Simulation summary

PBE+U predicts that YCuV3O8 (P3m1) has a formation energy from the elements of -2.51 eV atom⁻¹.
GW (G₀W₀@PBE) predicts that Ga3Al3AsP5 (P1) has a computed lowest direct band-gap energy E_dir of 2.282 eV.
DFT (PBE) gives ordered Mg0.6Zn0.4O (C2/m) (ε_biax = +1.6% in the (001) plane) a unit-cell parameter a of 10.21 Å, a b-axis length of 3.080 Å, a unit-cell parameter c of 7.410 Å, a ρ_calc of 4.697 g/cm3, a mean distance to the closest neighbouring atom of 2.111 Å and a minimum distance from Mg to its nearest neighbors of 2.090 Å.
DFT (LDA) predicts that Pb2BiTaO6 (P4/mmm) (lattice fixed to that of Ba2BiTaO6) has a density of states N(E) averaged over approximately EF ± 0.2 eV of 0.188 states/eV per atom.
DFT (PBE) predicts that wurtzite copper iodide (P63mc) has a minimum optical phonon frequency ω_min at the Γ point (imaginary modes negative) of 36.56 cm⁻¹.
DFT (PBEsol) gives MgCdSn2O6 (R3) (+1% equibiaxial strain in (0001), other strain components zero) a conduction-band effective mass of 0.21 mₑ.
DFT (PBEsol) predicts that potassium lutetium sulfide (R-3m) (ε_biax = -1.5% in the (10-10) plane) (remark: without LO-TO splitting) has a highest-frequency Γ mode without LO–TO splitting of 286 cm⁻¹. Experiment gives unstrained KLuS2 (R-3m) a highest zone-centre phonon of 287 cm⁻¹ (single crystal, 300 K, Raman).
DFT (PBE) gives Sc5Cr2C7 (Cmmm) a formation energy from the elements of -0.43 eV atom⁻¹.
SevenNet-0 (machine-learned potential) predicts that Sr2FeTaO6 (P4/mmm) has a minimum optical phonon frequency ω_min at the Γ point (imaginary modes negative) of 66.66 cm⁻¹.
PBE0@PBE gives Hf2ZrS2Se4 (Cm) (under 2 GPa pressure) a computed lowest direct band-gap energy E_dir of 2.128 eV.
r²SCAN+D3(BJ)-ATM predicts that InB3N4 (Imm2) (remark: doubtful: the gap is so narrow that the bands may be inverted) has a conduction-band effective mass of 0.64 mₑ.
DFT (PBEsol) gives KYIrO4 (I4mm) a volume of 13.0 Å3/atom.
DFT (PBEsol) gives Ag7In5 (Imm2) (+0.8% uniaxial strain along [100]) a unit-cell parameter a of 3.169 Å, a b-axis length of 27.75 Å, a unit-cell parameter c of 5.220 Å, a ρ_calc of 9.617 g/cm3, a mean distance to the closest neighbouring atom of 2.885 Å and a minimum distance from Ag to its nearest neighbors of 2.872 Å.
LAK predicts that HfSnSe4 (R-3m) (under 6 GPa pressure) has a volume of 22.4 Å3/atom.
DFT (PBE) gives K2PtC2 (P-3m1) (remark: without LO-TO splitting) a highest-frequency Γ mode without LO–TO splitting of 1782 cm⁻¹. In the lab, it shows a highest zone-centre phonon of 1840 cm⁻¹ (powder, Raman).
DFT (PBE) gives enargite Cu3AsS4 (+1% equibiaxial strain in (001), other strain components zero) a strain energy of 1.745 meV/atom and a mean biaxial stress (tension positive) of 1.614 GPa.
LAK predicts that Sc2InN3 (C2/m) (C2/m chemical order, 44% hetero-pairs) (remark: doubtful: it includes the strain energy of another functional's geometry) has a total energy with respect to the C2/m configuration with 50% unlike-atom pairs of -5.176 meV/atom.
DFT (r2SCAN) gives Mg4Ir10CoNiB4 (P4/m) (-2.4% biaxial strain in the (001) plane) a density of states N(E) averaged over approximately EF ± 0.4 eV of 0.411 states/eV per atom, a spin polarization ratio near the Fermi energy of -14.54 % and a max. atomic spin moment ms of 2.239 Bohr magnetons.
hybrid DFT (HSE06) predicts that HfSnTe2Se2 (C2) (-0.75% uniaxial strain along [100]) has a computed energy gap of 0.98 eV.
MACE-MPA-0 (machine-learned potential) predicts that indium monoselenide (Pnnm) (lattice fixed to that of InS) has a minimum optical phonon frequency ω_min at the Γ point (imaginary modes negative) of 28.76 cm⁻¹.
DFT (PBE) gives Mn3Ir2Al3 (P-6m2) ([0001] axis strained uniaxially by +1%) a net magnetization of 1.26 Bohr magnetons per atom.
DFT (PBE) gives CdZnS2 (P3m1) (+3% biaxial strain in the (0001) plane) a minimum optical phonon frequency ω_min at the Γ point (imaginary modes negative) of 38.14 cm⁻¹.
PBE+U predicts that RbNaCrO3 (Cmcm) has a formation energy from the elements of -1.97 eV atom⁻¹.
DFT (LDA) gives Ba3MgNb2O9 (P-3m1) (-3.6% uniaxial strain along [0001]) a mh* (harmonic average over directions) of 1.254 mₑ.
r²SCAN+SOC predicts that rock-salt tin monosulfide (Fm-3m) has a volume of 24.3 Å3/atom. Experimentally, SnS (Fm-3m) has a volume of 24.39 Å³/atom (diffraction).
PW91 gives Ba2TiSnO6 (P4/mmm) a computed energy gap of 1.90 eV.
AM05 predicts that TaSbO5 (Pm) has a conduction-band effective mass of 0.47 mₑ.
DFT (PBEsol) predicts that In3AsSb2 (P3m1) has a volume of 32.5 Å3/atom.
HSE06@PBE gives GeSiS2Se2 (C2) a computed lowest direct band-gap energy E_dir of 2.645 eV.
MACE-MPA-0 (machine-learned potential) gives Ru7Co (P4/mmm) a volume of 13.6 Å3/atom.
AM05 predicts that TiPdGe2 (Pmn21) has a volume of 15.6 Å3/atom.
DFT (PBE) gives Pb2F2ClBr (P4mm) (+3% uniaxial strain along [100]) a unit-cell parameter c of 7.617 Å, a ρ_calc of 6.986 g/cm3, a mean distance to the closest neighbouring atom of 2.765 Å, a minimum distance from Pb to its nearest neighbors of 2.521 Å, a longest Pb–neighbour distance in the first coordination sphere of 2.639 Å and an average transverse strain of -1.356 %.